Simulation summary

Task: estimate the r2SCAN result for Ba20Bi3Sc8O28 [P4/mmm, No. 123].
Answer: volume 21 Å3/atom

Task: estimate the r²SCAN+rVV10 result for the (11-2) surface of (CO2)2(SO3) [C2].
Answer: surface energy per unit area 0.1 J m⁻²

Task: estimate the r2SCAN result for Mg7H12F2 [P2_1/c, No. 14].
Answer: net magnetic moment μ 0.0 μ_B/atom

Q: What does r2SCAN give for CsSc3Os2Sn [I4/mmm, No. 139]?
A: The ρ is 7.21 g cm⁻³, the formation energy with respect to competing phases is 95 meV per atom, the cohesive energy Ec is 5.00 eV per atom and the electronic DOS g(EF) is 0.48 per eV per atom.

Task: estimate the r²SCANh result for TlAgZn14S16 [Imm2, No. 44].
Answer: net magnetic moment μ 0.0 μ_B/atom

Task: estimate the r2SCAN result for Nb2CP MAX phase.
Answer: E_form -0.9 eV per atom

Q: What does r²SCAN+rVV10 give for Cs2Rb2PdTe2Cl2(0 1 0) surface [Cmmm, No. 65]?
A: The surface energy per unit area is 0.4 J m⁻².

Task: estimate the r2SCAN result for Ca3O(CO4) [Pnma, No. 62].
Answer: net magnetic moment μ 0.0 μ_B/atom

Task: estimate the LDA result for Ni3SnGe2 [P6/mmm, No. 191].
Answer: net magnetic moment μ 0.0 μ_B/atom

Task: estimate the r²SCAN+U result for Cs4Ti3Cl10 [Cmce].
Answer: theoretical band gap 2.0 eV

Q: What does HSEsol give for TlSbO3 [R3m]?
A: The volume is 14 Å3/atom.
When TlSbO3 (P6322) is measured, the volume is 17.40 Å³/atom (diffraction).

Q: What does r2SCAN give for LuAgS2(0001) surface [R-3m, No. 166]?
A: The valence band maximum below the vacuum level is 5.0 eV.

Q: What does r²SCAN+rVV10 give for KBa8Cu8P8 [P2/m, No. 10]?
A: The exfoliation energy is 41.6 meV Å⁻² and the non-dispersion part of the exfoliation energy is 34.9 meV Å⁻².

Task: estimate the r2SCAN result for LuB3C3 [P-62m, No. 189].
Answer: E_form -0.3 eV per atom

Task: estimate the r²SCAN+DMFT at 600 K with a fixed double counting, paramagnetic result for Mn4Fe10Si4Bi5 [Cmmm, No. 65] (double counting: fixed, kelvin: 600).
Answer: paramagnetic DMFT band gap 0.0 eV, DMFT long-time local moment along one axis in the paramagnetic state, maximum over sites 2.91 μB and largest single-axis instantaneous local moment from dynamical mean-field theory 3.23 μB

Q: What does r²SCAN+rVV10 give for CaBi2O6 [P-31m, No. 162]?
A: The shear modulus is 45 GPa and the Young's modulus is 116 GPa.

Task: estimate the r2SCAN result for Ta8Ni33Te8 [P4mm, No. 99].
Answer: volume 15 Å3/atom

Q: What does r²SCAN+U give for TiW(PO4)3 [R3c, No. 161]?
A: The volume is 14 Å3/atom.

Q: What does r2SCAN give for BaAg2GeS4(0 0 1) surface [I-42m, No. 121]?
A: The valence band maximum below the vacuum level is 5.3 eV.

Task: estimate the r2SCAN result for the (10-2) surface of LaTa2VO9 [P21] (on: anion).
Answer: energy of adsorption Ead of H bound to an anion -0.97 eV

Task: estimate the r²SCAN+U result for Ba16LaCu7PaTe7O48 [Cmmm, No. 65].
Answer: volume 14 Å3/atom

Task: estimate the HSE06 result for Bi2Si4O11 [P2/c].
Answer: theoretical Eg (direct) 5.28 eV

Task: estimate the r2SCAN result for filled β-Mn-type Mo3Pt2N.
Answer: volume 13 Å3/atom

Q: What does DD-RSH-CAM with spin-orbit coupling give for Sc2GeSe4 [R-3m]?
A: The theoretical band gap is 1.7 eV.